[r2SCAN0] Cs4GaBr5 [I4]: volume = 45 Å³/atom
[rev-vdW-DF2] NbS2H [R3m]: volume = 15 Å³/atom
[PBEsol] CaZr2Ir2 [I4/mmm], +1.5% biaxial strain in the (001) plane: volume = 22 Å³/atom
[PBEsol] KBaLaWO6 [F-43m]: volume = 16 Å³/atom
[PBEsol] Al2Ga3BP6 [Pmm2]: volume = 19 Å³/atom
[HISS] CdBi3N [Pm-3m]: volume = 24 Å³/atom
[r2SCAN] VPt2Ni2 [C2/m]: volume = 13 Å³/atom
[PBEsol] Ba2Al [I4/mmm]: volume = 41 Å³/atom
[r2SCAN] SrSc3Zn2 [P4/mmm]: volume = 24 Å³/atom
[rigid-ion Morse (force field)] SnGeO4 [I-4m2]: volume = 12 Å³/atom
[MACE-MPA-0 (machine-learned potential)] RbAg3Te2 [P-3m1], +0.8% biaxial strain in the (0001) plane (remark: doubtful: it relaxed to a cell whose proportions differ from the given one's by over 8%): volume = 39 Å³/atom [experiment: unstrained RbAg3Te2 (C2/m): volume = 28.47 Å³/atom (diffraction)]
[PBEsol] Y4SbP2Se [P2/m]: volume = 24 Å³/atom
[r2SCAN+rVV10] Pd2AuAl3 [P4/mmm]: volume = 15 Å³/atom
[PET-OMat-S (machine-learned potential)] K2SnH6 [Fm-3m]: volume = 16 Å³/atom
[PBEsol] Pb2SnSTe2 [P3m1]: volume = 30 Å³/atom
[PET-OMAD-S (machine-learned potential)] Na3TeF [Pm-3m], +1.2% uniaxial strain along [111]: volume = 21 Å³/atom
[PBEsol] CaScS2 [R-3m]: volume = 19 Å³/atom
[SevenNet-l3i5 (machine-learned potential)] NbMoSi4 [C2/m], at 6 GPa: volume = 14 Å³/atom
[EAM (force field)] Cu2Pt3 [P-3m1]: volume = 14 Å³/atom
[r2SCAN] BaB2HfO6 [R-3]: volume = 13 Å³/atom [experiment: BaB2HfO6 (R3c): volume = 13.00 Å³/atom (295 K, diffraction)]
[PET-OMat-S (machine-learned potential)] barium nickelate (BaNiO3) [P6_3mc], -1.5% uniaxial strain along [11-20]: volume = 14 Å³/atom [experiment: unstrained BaNiO3 (P63mc): volume = 13.20 Å³/atom (diffraction)]
[rVV10] Ga7AlS8 [P3m1], +1% uniaxial strain along [11-20]: volume = 22 Å³/atom
[vdW-DF3-opt2] Rb2Ag2SeTe [P-6m2], -3% biaxial strain in the (10-10) plane: volume = 30 Å³/atom
[SCAN+rVV10] Hf2TiAl [P4/mmm]: volume = 18 Å³/atom
[PET-OMAD-S (machine-learned potential)] Li3YSc2S3Te3 [P31m], -0.8% biaxial strain in the (10-10) plane: volume = 24 Å³/atom
[vdW-DF-cx] H2Cd2O3 [P-3m1]: volume = 11 Å³/atom
[r2SCAN+D3(BJ)] In5GaSe3S3 [P3m1], +1.5% biaxial strain in the (0001) plane: volume = 28 Å³/atom
[N12] indium sulfide (In2S3) [R-3c], at 4 GPa: volume = 21 Å³/atom [experiment: In2S3 (R-3c) at ambient pressure: volume = 21.83 Å³/atom (diffraction)]
[HSE06] In4Ga3Sb3As4 [R3m]: volume = 29 Å³/atom
[r2SCAN+D3(BJ)] Ge2SSe3 [Cm], -1.2% biaxial strain in the (001) plane: volume = 28 Å³/atom
[BEEF-vdW] Ni2AuCd [P4/mmm], +0.5% uniaxial strain along [100]: volume = 15 Å³/atom
[GFN1-xTB (tight binding)] Al4P3As [Amm2]: volume = 21 Å³/atom